DFT results

Sr2AuO2I (R-3m, no. 166); MGGAC; CBM effective mass 0.58 m_0
BeAg2GeTe4 (Ama2), on the lattice of BeAg2SnTe4; DFT-PBEsol; theoretical Eg 0.00 eV
Mg3MnO4 (Cmmm), on the lattice of Mg3CuO4; AM05; magnetic moment 0.62 μB/atom
ZrSi2 (Cmcm); DFT-r2SCAN; a-axis length 3.688 Å; b-axis length 14.87 Å; c 3.665 Å; calculated density 4.870 g/cm³; mean NN distance 2.571 Å; smallest first-neighbour distance of silicon 2.389 Å; vs lab value: a = 3.698, b = 14.761, c = 3.665 Å (X-ray powder diffraction, on the paper's own axes), density 4.87 g/cm³ (orthorhombic)
MoAu5 (P-62m), -1% biaxial strain in the (0001) plane; DFT-r2SCAN; density of states within about 0.2 eV of the Fermi energy 0.373 states/eV per atom; electron spin polarization in an energy window around EF 6.92 %; largest on-site spin moment 1.031 Bohr magnetons; strain energy per atom 3.020 meV/atom; direction-averaged in-plane stress σip (positive for tension) -3.142 GPa
Mg3Cd2HgTe6 (Cm, no. 8), -1.5% uniaxial strain along [100]; DFT-HSE06; theoretical Eg 1.78 eV
La2Fe2SiGe3 (P-1, no. 2); PET-OMat-S (machine-learned potential); bulk modulus B 84 GPa
WMoRuNi (Pmm2), +1.6% uniaxial strain along [010], other dimensions held; rSCAN; density of states within about 0.2 eV of the Fermi energy 0.953 states/eV per atom; mean Fermi velocity ⟨vF⟩ 3.545 10⁵ m/s
NbAlF3 (Pm-3m, no. 221); r²SCAN-L; volume 15.5 A^3/atom
Ag3Cu3Pt (Cmcm, no. 63), +1% biaxial strain in the (100) plane, other dimensions held; DFT-PBEsol; theoretical Eg 0.00 eV
Pd5Ag2S (I4mm, no. 107); DFT-PBEsol; volume 15.4 A^3/atom
Ag2AlInO4 (P2/m, no. 10); optB86b-vdW; hole effective mass (harmonic mean over directions) 0.741 m_0
laitakarite (Bi4Se3), -2% biaxial strain in the (10-10) plane; GFN1-xTB (tight binding); strain energy per atom 5.557 meV/atom; direction-averaged in-plane stress σip (positive for tension) -1.579 GPa
Mg6Pd8PbAs (P2/m); PET-OMAD-S (machine-learned potential) (remark: without LO-TO splitting); maximum zone-center phonon frequency (no LO-TO splitting) 289 cm-1
PtSeO4 (Cmcm, no. 63), at 5 GPa; DFT-r2SCAN; CBM effective mass 0.52 m_0
CoAg3 (Pm-3m, no. 221); DFT-HSE06; lowest optical phonon frequency at Γ (imaginary shown as negative) 108.7 cm-1
ordered Hg0.4Cd0.6Te (R3m, no. 160); Stillinger-Weber (force field); volume 33.9 A^3/atom
IrTi7 (Fm-3m, no. 225); PET-OMAD-S (machine-learned potential); lowest optical phonon frequency at Γ (imaginary shown as negative) -73.15 cm-1
C26H34N4 (P-1, no. 2); SCC-DFTB+LJ (tight binding) (remark: doubtful); CBM effective mass 8.85 m_0
Ta2Ni3PdAu2 (Ibam, no. 72), Ibam order with 25% unlike pairs; HISS; theoretical Eg 0.00 eV
TiZrTaSe6 (P3m1, no. 156), +3% biaxial strain in the (0001) plane, other dimensions held; r²SCAN+rVV10; mean NN distance 2.637 Å; smallest first-neighbour distance of tantalum 2.639 Å; first-shell Ta bond distance (max.) 2.640 Å
Bi5SiS5 (C2/m, no. 12); PET-OMat-S (machine-learned potential); E_form -0.10 eV per atom
KCu4Bi3 (P4/mmm); DFT-r2SCAN; density of states within about 0.2 eV of the Fermi energy 0.244 states/eV per atom
Au4Ag2In3 (C2/m, no. 12); DFT (LDA); density of states within about 0.2 eV of the Fermi energy 0.293 states/eV per atom
MnFe3C4 (Pmm2, no. 25); DFT-PBEsol (remark: without LO-TO splitting); maximum zone-center phonon frequency (no LO-TO splitting) 762 cm-1
TaAsTe (P4/nmm, no. 129), on the lattice of TaAsSe; WC; theoretical Eg 0.00 eV
YScGaN3 (Imm2, no. 44), on the lattice of YScInN3; r²SCAN+rVV10; theoretical Eg 1.56 eV
MgHg2ZnO4 (Pmm2, no. 25), on the lattice of MgCd2ZnO4; HSE06+D3(BJ); density of states within about 0.2 eV of the Fermi energy 0.060 states/eV per atom
C10H12N2Te4 (P-1, no. 2); rVV10; theoretical minimum direct band gap 1.665 eV
HgS (R3m, no. 160), on the lattice of CdS; DFT-r2SCAN; C44 10.98 GPa; νH 0.407; polycrystalline P-wave velocity 3.308 km s⁻¹; polycrystalline shear wave velocity 1.308 km s⁻¹; Debye temperature (elastic) 150.2 K; vs lab value: unstrained HgS (cinnabar, P3121): longitudinal speed of sound 2.4 km/s, transverse speed of sound 1.27 km/s; unstrained HgS (phase not stated): Debye temperature 152 K (calorimetric, extrapolated to 0 K)
Cr4CP3 (C2, no. 5); DFT-r2SCAN; volume 11.0 A^3/atom
Sr4N4ClF (C2, no. 5); DFT-r2SCAN; volume 18.9 A^3/atom